| Compound | Space group | System | Theory | Remark | Result | measured |
|---|---|---|---|---|---|---|
| LiNbRuSi | F-43m | - | SG4 | - | ν (Hill average) 0.286; longitudinal acoustic velocity (polycrystalline average) 6.763 km s⁻¹; transverse acoustic velocity v$_T$ in polycrystalline form 3.702 km s⁻¹; θ$_D$ from elastic constants 517.7 K | - |
| Sn$_3$P$_4$ | P$\bar{4}$3m | in the unit cell of Ge$_3$P$_4$ | DFT-r2SCAN | - | ν (Hill average) 0.294; longitudinal acoustic velocity (polycrystalline average) 5.153 km s⁻¹; transverse acoustic velocity v$_T$ in polycrystalline form 2.785 km s⁻¹; θ$_D$ from elastic constants 339.0 K | - |
| MgMnSe2 | P-4m2 | - | DFT-PBEsol | - | ν (Hill average) 0.380; longitudinal acoustic velocity (polycrystalline average) 4.255 km s⁻¹; transverse acoustic velocity v$_T$ in polycrystalline form 1.874 km s⁻¹; θ$_D$ from elastic constants 214.6 K | - |
| SrMnAl$_3$ | Pm$\bar{3}$m | - | SevenNet-l3i5 (machine-learned potential) | - | ν (Hill average) 0.361; longitudinal acoustic velocity (polycrystalline average) 5.471 km s⁻¹; transverse acoustic velocity v$_T$ in polycrystalline form 2.553 km s⁻¹; θ$_D$ from elastic constants 310.5 K | - |
| BaNbO$_3$ | Pm$\bar{3}$m | at 12 gigapascals | DFT-r2SCAN | - | ν (Hill average) 0.288; longitudinal acoustic velocity (polycrystalline average) 7.437 km s⁻¹; transverse acoustic velocity v$_T$ in polycrystalline form 4.055 km s⁻¹; θ$_D$ from elastic constants 572.5 K | - |
| CaMnF$_6$ | R$\bar{3}$ | - | DFT-PBEsol | doubtful: two programs disagree under PBEsol | ν (Hill average) 0.045 | - |
| cubic perovskite cesium trichlorostannate | - | - | DFT-PBEsol | - | ν (Hill average) 0.320; longitudinal acoustic velocity (polycrystalline average) 3.380 km s⁻¹; transverse acoustic velocity v$_T$ in polycrystalline form 1.740 km s⁻¹; θ$_D$ from elastic constants 180.2 K | - |
| BaBiS$_3$ | Pm$\bar{3}$m | - | DFT-PBEsol | - | ν (Hill average) 0.290; longitudinal acoustic velocity (polycrystalline average) 4.024 km s⁻¹; transverse acoustic velocity v$_T$ in polycrystalline form 2.189 km s⁻¹; θ$_D$ from elastic constants 240.2 K | - |
| B2 IrAl | - | - | DFT-HSE06 | - | ν (Hill average) 0.289; longitudinal acoustic velocity (polycrystalline average) 5.581 km s⁻¹; transverse acoustic velocity v$_T$ in polycrystalline form 3.038 km s⁻¹; θ$_D$ from elastic constants 426.2 K | - |
| Mg$_2$Pd$_6$B | Fm$\bar{3}$m | - | DFT-PBEsol | - | ν (Hill average) 0.339; longitudinal acoustic velocity (polycrystalline average) 5.122 km s⁻¹; transverse acoustic velocity v$_T$ in polycrystalline form 2.528 km s⁻¹; θ$_D$ from elastic constants 348.3 K | - |
| Sr$_2$LuFeO$_6$ | Fm$\bar{3}$m | - | DFT-r2SCAN | - | ν (Hill average) 0.277; longitudinal acoustic velocity (polycrystalline average) 6.451 km s⁻¹; transverse acoustic velocity v$_T$ in polycrystalline form 3.581 km s⁻¹; θ$_D$ from elastic constants 509.2 K | - |
| NaCl-type lanthanum nitride | - | - | DFT-r2SCAN | - | ν (Hill average) 0.269; longitudinal acoustic velocity (polycrystalline average) 5.775 km s⁻¹; transverse acoustic velocity v$_T$ in polycrystalline form 3.247 km s⁻¹; θ$_D$ from elastic constants 405.6 K | Debye temperature = 300 K (calorimetric) |
| La6LuSe8 | Fm-3m | - | DFT-HSE06 | - | ν (Hill average) 0.266; longitudinal acoustic velocity (polycrystalline average) 4.260 km s⁻¹; transverse acoustic velocity v$_T$ in polycrystalline form 2.407 km s⁻¹; θ$_D$ from elastic constants 258.2 K | - |
| rhombohedral LaAlO3 | R-3c | - | DFT-PBEsol | - | ν (Hill average) 0.386; longitudinal acoustic velocity (polycrystalline average) 6.295 km s⁻¹; transverse acoustic velocity v$_T$ in polycrystalline form 2.716 km s⁻¹; θ$_D$ from elastic constants 412.9 K | - |
| NbRh$_2$ | Fd$\bar{3}$m | in the unit cell of NbCo$_2$ | HSE12 | - | ν (Hill average) 0.358; longitudinal acoustic velocity (polycrystalline average) 8.217 km s⁻¹; transverse acoustic velocity v$_T$ in polycrystalline form 3.863 km s⁻¹; θ$_D$ from elastic constants 561.1 K | - |
| K2ScRuO6 | Fm-3m | - | DFT-r2SCAN | - | ν (Hill average) 0.247; longitudinal acoustic velocity (polycrystalline average) 7.899 km s⁻¹; transverse acoustic velocity v$_T$ in polycrystalline form 4.580 km s⁻¹; θ$_D$ from elastic constants 649.6 K | - |
| Ag$_9$NTe$_3$ | Pm$\bar{3}$m | - | DFT-r2SCAN | - | ν (Hill average) 0.429; longitudinal acoustic velocity (polycrystalline average) 3.145 km s⁻¹; transverse acoustic velocity v$_T$ in polycrystalline form 1.108 km s⁻¹; θ$_D$ from elastic constants 135.8 K | - |
| Ta$_7$Ge | Pm$\bar{3}$ | in the unit cell of V$_7$Ge | DFT-HSE06 | - | ν (Hill average) 0.357; longitudinal acoustic velocity (polycrystalline average) 6.115 km s⁻¹; transverse acoustic velocity v$_T$ in polycrystalline form 2.886 km s⁻¹; θ$_D$ from elastic constants 410.0 K | - |
| ZrPd$_7$ | Fm$\bar{3}$m | at 3 gigapascals | optPBE-vdW | - | ν (Hill average) 0.347; longitudinal acoustic velocity (polycrystalline average) 4.856 km s⁻¹; transverse acoustic velocity v$_T$ in polycrystalline form 2.352 km s⁻¹; θ$_D$ from elastic constants 314.1 K | - |
| tantalum metal | Fd$\bar{3}$m | - | BLYP | - | ν (Hill average) 0.371; longitudinal acoustic velocity (polycrystalline average) 4.089 km s⁻¹; transverse acoustic velocity v$_T$ in polycrystalline form 1.850 km s⁻¹; θ$_D$ from elastic constants 231.3 K | Ta (Im-3m): longitudinal speed of sound = 4.1 km/s (polycrystal, 293 K), transverse speed of sound = 2.031 km/s (298 K, quasi-isotropic), Debye temperature = 240 K (compiled low-temperature limit); Ta (bcc, Im-3m): Poisson's ratio = 0.342 (298 K) |
| Mo2FeGaN | P4/mmm | on the lattice of Cr2FeGaN | DFT-r2SCAN | - | ν (Hill average) 0.287; longitudinal acoustic velocity (polycrystalline average) 7.117 km s⁻¹; transverse acoustic velocity v$_T$ in polycrystalline form 3.888 km s⁻¹; θ$_D$ from elastic constants 561.1 K | - |
| CrNi$_2$Ga | P4/mmm | - | DFT-r2SCAN | - | ν (Hill average) 0.305; longitudinal acoustic velocity (polycrystalline average) 5.663 km s⁻¹; transverse acoustic velocity v$_T$ in polycrystalline form 2.998 km s⁻¹; θ$_D$ from elastic constants 434.2 K | - |
| MnRhCoSi | F-43m | - | DFT-PBEsol | - | ν (Hill average) 0.330; longitudinal acoustic velocity (polycrystalline average) 6.484 km s⁻¹; transverse acoustic velocity v$_T$ in polycrystalline form 3.268 km s⁻¹; θ$_D$ from elastic constants 477.3 K | - |
| TiIr7 | Fm-3m | - | DFT-PBEsol | - | ν (Hill average) 0.244; longitudinal acoustic velocity (polycrystalline average) 5.625 km s⁻¹; transverse acoustic velocity v$_T$ in polycrystalline form 3.272 km s⁻¹; θ$_D$ from elastic constants 447.9 K | - |
| TiB$_{12}$ | Fm$\bar{3}$m | in the unit cell of HfB$_{12}$ | DFT-PBEsol | - | ν (Hill average) 0.182; longitudinal acoustic velocity (polycrystalline average) 12.41 km s⁻¹; transverse acoustic velocity v$_T$ in polycrystalline form 7.740 km s⁻¹; θ$_D$ from elastic constants 1289 K | - |
| Co$_7$In | Fm$\bar{3}$m | - | DFT-PBEsol | doubtful: two programs disagree under PBEsol | ν (Hill average) 0.327 | - |
| In$_3$GaN$_4$ | Pm$\bar{3}$m | - | DFT-PBEsol | - | ν (Hill average) 0.258; longitudinal acoustic velocity (polycrystalline average) 6.321 km s⁻¹; transverse acoustic velocity v$_T$ in polycrystalline form 3.608 km s⁻¹; θ$_D$ from elastic constants 523.5 K | - |
| neon | Fm$\bar{3}$m | at 4 gigapascals | r2SCAN+D3(BJ) | - | ν (Hill average) 0.330 | - |
| Nb$_3$Cu | Pm$\bar{3}$n | in the unit cell of Nb$_3$Au | DFT-PBEsol | - | ν (Hill average) 0.314; longitudinal acoustic velocity (polycrystalline average) 5.137 km s⁻¹; transverse acoustic velocity v$_T$ in polycrystalline form 2.678 km s⁻¹; θ$_D$ from elastic constants 344.7 K | - |
| Sc$_2$CoAl | P4/mmm | - | DFT-r2SCAN | - | ν (Hill average) 0.260; longitudinal acoustic velocity (polycrystalline average) 6.036 km s⁻¹; transverse acoustic velocity v$_T$ in polycrystalline form 3.438 km s⁻¹; θ$_D$ from elastic constants 436.9 K | - |
| KVN2 | Fd-3m | - | DFT-PBEsol | - | ν (Hill average) 0.371; longitudinal acoustic velocity (polycrystalline average) 7.289 km s⁻¹; transverse acoustic velocity v$_T$ in polycrystalline form 3.304 km s⁻¹; θ$_D$ from elastic constants 429.2 K | - |
| MnTcF6 | Fm-3m | spins ferromagnetic | DFT-PBEsol | - | ν (Hill average) 0.345; longitudinal acoustic velocity (polycrystalline average) 5.857 km s⁻¹; transverse acoustic velocity v$_T$ in polycrystalline form 2.845 km s⁻¹; θ$_D$ from elastic constants 378.0 K | - |